First-principles data

Within PBEsol, the (100) surface of PuOF (space group P4/nmm) (5.9 Å film) (remark: doubtful) is found to have a calculated energy gap of 0.00 eV. The (110) surface of TiTa (space group P4/mmm, #123) (8.2 Å thick film) was studied in HSE03, where its calculated energy gap equals 0.00 eV. TaNbW2 (space group P4/mmm) was studied in HSE06, where its calculated energy gap equals 0.00 eV. ZrSHBr (space group R3m, #160) was studied in HSEsol, where its calculated energy gap equals 2.75 eV. The (100) surface of LuZnSn2 (space group P4/nmm) (6.4 Å film) was studied in PBEsol, where its calculated energy gap equals 0.00 eV. Within HSE06, the (101) surface of Nb₃Si₂ (space group P4/mbm, #127) (10.8 Å thick film) is found to have a calculated energy gap of 0.00 eV. Within PBEsol, a film with its surfaces parallel to the (110) planes of Hf₂Pt₂GaBi (t ≈ 9 Å, outermost Bi atoms replaced with Sb) is found to have a calculated energy gap of 0.00 eV. Within HISS+SOC, the (100) surface of Cs₂TiClBr₅ (space group I4mm, #107) (7.5 Å thick film) is found to have a calculated energy gap of 3.45 eV. Measurements on bulk CaRuO3 (Pnma) find a band gap of 0 eV (a metal, no gap). The (11-20) surface of CaRuO3 (space group R-3c) (8.2 Å film) was studied in HSE06 (remark: doubtful), where its calculated energy gap equals 0.96 eV. Within r2SCAN+D3(BJ), Cs₄RhO₄ (space group I4/m, #87) (remark: not the ground state) is found to have a calculated energy gap of 0.97 eV. The (001) surface of Ca₂LaIr (space group Pnma, #62) (9.8 Å thick film) was studied in HSE06, where its calculated energy gap equals 0.00 eV. When bulk PtGe2 (Pnnm) is measured, the band gap is 0 eV (metallic, no gap). The (111) surface of PtGe2 (space group Fm-3m) (10.4 Å film) was studied in r2SCAN, where its calculated energy gap equals 0.00 eV. A (110) film of Al2Se3 (about 7 Å thick, with Te for the outermost Se) was studied in HSE06, where its calculated energy gap equals 2.63 eV. Within r2SCAN, Cu₄MoSO₁₀ (space group Cm, #8) (remark: doubtful) is found to have a calculated energy gap of 0.00 eV. Within HISS+SOC, the (010) surface of BaMgSi (space group Pnma, #62) (9.5 Å thick film) is found to have a calculated energy gap of 0.59 eV. Within PBEsol+DMFT, CaRu₂BSi₂ (space group P4/mmm, #123) is found to have a calculated energy gap of 0.00 eV.